Calculated properties

At the r2SCAN+SOC level, Y2NBi (No. 129) (+2% biaxial strain in the (110) plane) shows a theoretical band gap of 0.0 eV.
According to GFN1-xTB (tight binding), cubic BAs (F-43m) has a theoretical band gap of 1.3 eV. Measurements on BAs (F-43m) find a band gap of 1.83 eV (zincblende, single crystal, UV-Vis transmission).
At the DFT (r2SCAN) level, FeMn2Pt2Ni4 (No. 71) (remark: not the ground state) shows a theoretical band gap of 0.0 eV.
At the hybrid DFT (HSE06) level, chalcopyrite AgTlSe2 (No. 122) shows a theoretical band gap of 0.0 eV. Experiment gives AgTlSe2 (phase not stated) a band gap of 0.72 eV.
According to DFT (PBEsol), orthorhombic ZnGeN2 has a theoretical band gap of 1.8 eV. Measurements on it find a band gap of 3.2 eV.
At the rVV10 level, Sn2As2Te5 (No. 164) (+1% biaxial strain in the (0001) plane) (remark: doubtful: the gap is so narrow that the bands may be crossed or inverted) shows a theoretical band gap of 0.1 eV.
According to DD-r2SCANH, KHBr2 (No. 166) (on the lattice of KHCl2) has a theoretical band gap of 7.8 eV.
At the hybrid DFT (HSE06) level, RbLiO (No. 129) (on the lattice of KLiO) shows a theoretical band gap of 4.7 eV.
According to hybrid DFT (HSE06), Al3B2As5 (R3m) (+2.4% biaxial strain in the (10-10) plane, other dimensions held) has a theoretical band gap of 1.1 eV.
At the DSH level, Bi3S3O2 (No. 139) shows a theoretical band gap of 0.8 eV.
At the RS-DDH level, ordered KMgSb0.5P0.5 (No. 99) (1 + 1 superlattice) shows a theoretical band gap of 1.9 eV.
According to hybrid DFT (HSE06), LaCuP (No. 109) has a theoretical band gap of 0.0 eV.
At the ωB97X level, ordered AlP0.8As0.2 (No. 119) (-3.6% uniaxial strain along [100]) (remark: doubtful: the k-mesh, or the interpolation on it, may be too coarse) shows a theoretical band gap of 7.4 eV.
At the DFT-LDA level, SrMg2Si2 (No. 139) (on the lattice of BaMg2Si2) shows a theoretical band gap of 0.0 eV.
At the HSEsol level, ZrTiAgIn (No. 99) (on the lattice of ZrTiCuIn) shows a theoretical band gap of 0.0 eV.
According to HSE06+D3(BJ), Sr2KTl3O4 (No. 8) has a theoretical band gap of 2.2 eV.
According to hybrid DFT (HSE06), B20 PtAl (P213) (+1.6% biaxial strain in the (111) plane, other dimensions held) has a theoretical band gap of 0.0 eV. In experiments on unstrained PtAl (cubic chiral B20 (FeSi type), P213), the band gap is 0 eV (metallic, no gap).
At the HISS level, tetragonal PbTiO3 shows a theoretical band gap of 3.6 eV.
According to HSEsol, ordered Sc0.75Ga0.25N (No. 12) (on the lattice of Sc3InN4) has a theoretical band gap of 1.6 eV.
At the HISS level, ReNCl4 (No. 79) (at 4 GPa) shows a theoretical band gap of 2.1 eV.
According to DFT (PBEsol), ZrTi2InC (No. 123) has a theoretical band gap of 0.0 eV.
At the hybrid DFT (HSE06) level, Ca2SiS4 (No. 40) shows a theoretical band gap of 4.2 eV.
According to DFT (PBEsol), Cs2NaTaTe4 (No. 121) has a theoretical band gap of 1.3 eV.
According to hybrid DFT (HSE06), ordered YHf0.75Zr0.25P (No. 12) has a theoretical band gap of 0.0 eV.
According to DFT (PBEsol), Ga4AlP4Sb (Imm2) (-1% biaxial strain in the (001) plane) has a theoretical band gap of 0.5 eV.
At the hybrid DFT (HSE06) level, Pb4SnTe5 (No. 166) shows a theoretical band gap of 1.0 eV. Experimentally, Pb0.8Sn0.2Te (alloy, Fm-3m) has a band gap of 0.21 eV (300 K, p-type, near-surface region, from extrapolation of capacitance curve, electrolyte capacitance-voltage).
At the revM06 level, Al4PAs3 (P-4m2) shows a theoretical band gap of 3.2 eV.
At the evGW0@r2SCAN level, Mg6GeO8 (Fm-3m) (at 12 GPa) shows a theoretical band gap of 8.0 eV.
According to SCAN+rVV10, ZnPb2Br5Cl (No. 8) has a theoretical band gap of 3.2 eV.
At the HSE06+D3 level, PbCl4 (No. 121) (at 6 GPa) shows a theoretical band gap of 2.6 eV.
At the HSE06+D3(BJ) level, In3AsS2Se4 (Cm) (on the lattice of Sb3AsS2Se4) shows a theoretical band gap of 0.8 eV.
According to LC-ωPBE, ZrSnPtS6 (No. 156) has a theoretical band gap of 5.8 eV.